Within HSE06, BaAl4Se7 (#7) is found to have a calculated minimum direct band gap of 3.40 eV.

Within HSE06, zinc blende magnesium telluride is found to have a calculated minimum direct band gap of 3.33 eV. In experiments on MgTe (F-43m), the band gap is 3.4 eV (zincblende, direct, low temperature).

Te (P3121) was studied in HSE06, where its calculated minimum direct band gap equals 0.90 eV. When it is measured, the band gap is 0.33 eV.

Within HSE06, K2ZnSiTe4 (#121) is found to have a calculated minimum direct band gap of 1.84 eV.

V25O32 (#5) was studied in HSE06, where its calculated minimum direct band gap equals 0.93 eV.

HgCd3Se4 (#215) was studied in HSE06, where its calculated minimum direct band gap equals 1.06 eV and its calculated band gap with SOC equals 0.93 eV.

Within HSE06, α-LiMgP is found to have a calculated minimum direct band gap of 3.29 eV.

CuVO3 (C2/c) was studied in HSE06, where its calculated minimum direct band gap equals 1.51 eV.

double perovskite strontium copper tellurate was studied in HSE06, where its calculated minimum direct band gap equals 3.68 eV.

Within HSE06, CsBeScSe3 (Cmcm) is found to have a calculated minimum direct band gap of 2.63 eV.

Within r2SCAN, La5AgS8 (#82) is found to have a calculated minimum direct band gap of 2.30 eV.

K2LiFeO3 (Cmme) was studied in HSE06, where its calculated minimum direct band gap equals 4.50 eV.

Within HSE06, Mg2RuO4 (#91) is found to have a calculated minimum direct band gap of 2.25 eV, a volumetric mass density of 4.66 g cm⁻³ and an E_compound − E_competing phases of 7 meV atom⁻¹.

BaCa2Ti2O7 (#139) was studied in HSE06, where its calculated minimum direct band gap equals 3.54 eV.

sodalite-type Ca4Al6O12S (#217) was studied in HSE06, where its calculated minimum direct band gap equals 4.95 eV.

Within HSE06, C (Fd-3m) is found to have a calculated minimum direct band gap of 6.99 eV. In the lab, it shows a smallest direct gap of 7.12 eV (diamond, single crystal, 133 K, reflectance).